DFT results

Calculations on LiCa2BiSe4 (Pm) with r²SCAN+rVV10 yield a V/N of 25.3 Å³/atom.
In the lab, V3S4 (C2/m) shows a volume of 15.62 Å³/atom (diffraction). Calculations on V₃S₄ (C2/m) with r2SCAN meta-GGA yield a V/N of 16.6 Å³/atom.
With r²SCAN+rVV10, we obtain for RaSrSb (I4/mmm) a V/N of 42.2 Å³/atom.
Calculations on Sr2WRe2O12 (Pba2) with r2SCAN meta-GGA yield a V/N of 19.8 Å³/atom.
In the lab, CuTe (Pmmn) shows a volume of 21.37 Å³/atom (diffraction). With r²SCAN+rVV10, we obtain for CuTe (R3̄m) a V/N of 23.2 Å³/atom.
With r2SCAN meta-GGA, we obtain for BiHfOF₅ (P2₁/m) a V/N of 13.9 Å³/atom.
With r²SCAN+rVV10, we obtain for Cs₂TlSbI₆ (R3̄) a V/N of 47.2 Å³/atom.
With r2SCAN meta-GGA, we obtain for FeNiSi4 (P4/mmm) a V/N of 12.8 Å³/atom.
With r2SCAN meta-GGA, we obtain for CeIrSb (P6₃mc) a V/N of 22.9 Å³/atom.
In the lab, SrZnSb2 (Pnma) shows a volume of 28.08 Å³/atom (diffraction). Calculations on SrZnSb₂ (P4/nmm) with r²SCAN+rVV10 yield a V/N of 27.4 Å³/atom.
Calculations on La₃Ti₂N₆ (I4/mmm) with r2SCAN meta-GGA yield a V/N of 14.6 Å³/atom.
Calculations on K₂Li₂TiSe₄ (Ibam) with r2SCAN meta-GGA yield a V/N of 26.3 Å³/atom.
Calculations on WRe (Pm3̄m) with r2SCAN meta-GGA yield a V/N of 15.3 Å³/atom.
Measurements on ZrMo2O8 (C2/c) find a volume of 13.00 Å³/atom (diffraction). With r²SCAN+rVV10, we obtain for ZrMo₂O₈ (C2/m) a V/N of 14.3 Å³/atom.
With r²SCAN+rVV10, we obtain for Ba₃In₉BiTe₂ (I4/mmm) a V/N of 32.5 Å³/atom.
Calculations on ZrSnS₂ (P6₃/mmc) with DFT (PBEsol) yield a V/N of 22.9 Å³/atom.
With HSE06 hybrid DFT, we obtain for Ge₅Si (Imm2) a V/N of 22.4 Å³/atom.
With DFT (PBEsol), we obtain for Sr₃PdGa₅ (P6̄2m) a V/N of 24.2 Å³/atom.
Measurements on MgAl2S4 (Pnma) find a volume of 19.10 Å³/atom (diffraction). Calculations on MgAl₂S₄ (R3̄m) with r2SCAN meta-GGA yield a V/N of 21.1 Å³/atom.
Calculations on YOBr (R3̄m) with r²SCAN+D4 yield a V/N of 21.0 Å³/atom.
Measurements on LaScO3 (Pnma) find a volume of 13.31 Å³/atom (diffraction). Calculations on perovskite LaScO₃ with r2SCAN meta-GGA yield a V/N of 13.3 Å³/atom.
With r2SCAN meta-GGA, we obtain for CaYPS (P4/mmm) a V/N of 23.0 Å³/atom.
Calculations on CsNbMoO6 (Ima2) with r2SCAN meta-GGA yield a V/N of 15.8 Å³/atom.
With DFT (PBEsol), we obtain for Pr₂ScRhO₆ (P2₁/c) a V/N of 12.4 Å³/atom.
Calculations on Sc₂SbTe₂ (R3̄m) with r²SCAN+rVV10 yield a V/N of 29.1 Å³/atom.
Calculations on BaTl3 (Cmcm) with r2SCAN meta-GGA yield a V/N of 33.0 Å³/atom.
With r2SCAN meta-GGA, we obtain for MgHgPb (F4̄3m) a V/N of 28.2 Å³/atom.
With r2SCAN meta-GGA, we obtain for UFe₂B₂ (I4/mmm) a V/N of 11.0 Å³/atom.
Calculations on Mg₂Ir₃Zn (P6₃/mmc) with DFT (PBEsol) yield a V/N of 15.8 Å³/atom.
Calculations on BeSi₃P₂ (I4̄m2) with r2SCAN meta-GGA yield a V/N of 17.9 Å³/atom.
With r2SCAN meta-GGA, we obtain for Li₂CuGe₂ (I4₁/amd) a V/N of 14.9 Å³/atom.
In experiments on RbCa2Ta3O10 (P4/mmm), the volume is 13.99 Å³/atom (diffraction). Calculations on RbCa2Ta3O10 (P4/mmm) with HSE06 hybrid DFT yield a V/N of 14.4 Å³/atom.